Compound	Space group	Method	Formation energy [eV per atom]	measured
Na$_{2}$SSnTe$_{3}$Zn	Cm, monoclinic	DFT-PBEsol	-0.50	-
Ti$_{2}$N (dititanium nitride)	Pmmn, orthorhombic	DFT-PBEsol	-1.38	Ti2N (P42/mnm): formation enthalpy -397.4 kJ/mol (handbook value quoted as experimental)